Simulation summary

Ni₃Co₄Ge₂ in P3̄m1 by r²SCAN (remark: doubtful) => compression modulus 186 GPa
Co₂B in I4/mcm by GGA-PBEsol => DOS within ~0.4 eV of EF 1.061 states/eV per atom, spin polarization P close to the Fermi level -47.30 %, highest spin magnetic moment among all atomic sites 0.950 μB; vs lab value: ordered moment 0.76 μB (tetragonal I4/mcm, for Co, magnetization)